First-principles data

According to DFT (r2SCAN), YSeO$_3$F (space group #11) (uniaxial [100] strain of +1.5%) has a lowest zone-center optical phonon frequency (negative if imaginary) of 49.00 cm^-1, an ε$_∞$ (isotropic average) of 2.806 and a zero-frequency electronic refractive index (directional average) of 1.675.
According to SOGGA, NiIrScMg (space group #216) (remark: without LO-TO splitting) has a highest Γ-point phonon frequency of 323 cm^-1.
At the SevenNet-0 (machine-learned potential) level, Ni$_4$RhTa (space group #216) (under biaxial strain of -1.5% in the (001) plane) shows an atomic volume of 12 Å3/atom.
According to PBEsol+D3(BJ)-ATM, AlScCu$_2$Cl$_8$ (space group #5) has a calculated bandgap of 2.6 eV.
In experiments on unstrained CdSe (P63mc), the volume is 28.05 Å³/atom (diffraction). At the WC level, sphalerite-type cadmium selenide (uniaxial [111] strain of -0.8%) shows an atomic volume of 28 Å3/atom.
According to r²SCAN+rVV10, Ti$_2$S$_3$Te (space group #156) has an atomic volume of 21 Å3/atom.
At the r²SCAN-L level, NaAlSe2 (space group I-42d) shows an E$_f$ of -1.2 eV atom⁻¹.
According to DFT (r2SCAN), Al$_2$Zn$_2$Ba (space group #123) (remark: without LO-TO splitting) has a highest Γ-point phonon frequency of 255 cm^-1.
According to r²SCAN+rVV10, Ti$_5$Rh$_4$Ag (space group #123) has an E$_f$ of -0.6 eV atom⁻¹.
At the DFT (r2SCAN) level, Ba$_4$S$_3$O (space group #12) shows an E$_f$ of -2.4 eV atom⁻¹.
At the hybrid DFT (HSE06) level, Al$_3$InN$_4$ (space group #160) shows a calculated E$_g$ (direct) of 2.466 eV.
According to DFT (r2SCAN), Cr2Pt3 (space group I4/mmm) (on the lattice of V2Pt3) (remark: doubtful) has a magnetic moment of 1.2 μ_B/atom.
At the CAM-B3LYP+SOC level, Lu$_2$YF$_3$Br$_6$ (space group #12) shows a calculated bandgap of 7.7 eV.
According to PET-OMat-S (machine-learned potential), WRhO4 (space group Cmmm) (remark: doubtful: it relaxed to a cell whose proportions differ from the given one's by over 8%) has an elastic-constant Debye temperature T$_D$ of 486.3 K.
According to hybrid DFT (HSE06), ZrHf$_3$C$_2$N$_2$ (space group #25) (remark: doubtful: it includes the strain energy of another functional's geometry) has an E$_f$ of -1.5 eV atom⁻¹.
At the SevenNet-l3i5 (machine-learned potential) level, Ge$_2$Sn$_4$Se$_5$Te (space group #156) (under biaxial strain of -1% in the (11-20) plane) shows a strain energy of 1.070 meV atom⁻¹ and a mean biaxial stress (tension positive) of -0.634 GPa.
At the vdW-DF-cx level, AlHfC$_2$ (space group #123) (uniaxial [001] strain of -1.2%) shows a density of electronic states g(E) within roughly 0.2 eV on either side of the Fermi level of 0.594 states/eV per atom, an avg. Fermi velocity v$_F$ of 4.441 10⁵ m/s, a strain energy of 1.666 meV atom⁻¹ and a uniaxial tensile stress (negative in compression) of -3.970 GPa.
According to AM05, TaLuN$_2$O (space group #26) has an atomic volume of 12 Å3/atom.
At the hybrid DFT (HSE06) level, InSc$_3$Zn$_2$O$_8$ (space group #166) (in the unit cell of Zn$_2$Al$_3$InO$_8$) shows a calculated bandgap of 5.0 eV.
Experimentally, KF (Fm-3m) has a band gap of 10.8 eV. According to DD-RSH-CAM, rock-salt potassium fluoride has a calculated bandgap of 12.5 eV.
At the HSE12s level, BiAuF$_4$ (space group #141) shows an elastic stiffness constant C$_{44}$ of 19.87 GPa.
At the BEEF-vdW level, Sc$_2$SiAl (space group #51) shows a density of electronic states g(E) within roughly 0.2 eV on either side of the Fermi level of 0.785 states/eV per atom.
According to DFT (PBEsol), V$_2$LiNaS$_4$ (space group #164) (remark: doubtful) has a static ε$_r$ of 17.
According to GFN1-xTB (tight binding), GaIn$_2$P$_3$ (space group #36) has a compression modulus of 71 GPa.
At the DFT (r2SCAN) level, Pt$_2$Na$_3$KH$_4$ (space group #115) shows a conduction-band effective mass of 0.40 m_e.
According to DFT (r2SCAN), RuAl2 (space group I4/mmm) (-2.25% uniaxial strain along [110], other dimensions held) has a strain energy of 8.223 meV atom⁻¹ and a uniaxial tensile stress (negative in compression) of -8.863 GPa.
At the DFT (PBEsol) level, ZrTi2N (space group Cmmm) (on the lattice of ZrTi2O) shows a density of electronic states g(E) within roughly 0.2 eV on either side of the Fermi level of 0.467 states/eV per atom, an avg. Fermi velocity v$_F$ of 3.603 10⁵ m/s, an isotropically averaged Drude plasma energy of 3.656 eV and a ρ$_{0λ}$ averaged over transport directions of 16.98 10⁻¹⁶ Ω m².
At the MACE-MPA-0 (machine-learned potential) level, Cd2In2O5 (space group R3m) shows a lowest zone-center optical phonon frequency (negative if imaginary) of 38.83 cm^-1.
At the r²SCAN+SOC level, CaZn2Ga3 (space group P6/mmm) shows an E$_f$ of -0.2 eV atom⁻¹.
At the WC level, Al$_2$CuAsS$_2$ (space group #119) shows an E$_f$ of -0.7 eV atom⁻¹.
At the DFT (PBEsol) level, CuAu-type GaInP$_2$ shows an E$_f$ of -0.3 eV atom⁻¹.
According to DFT (PBEsol), LaCaAsS (space group #160) has a compression modulus of 60 GPa.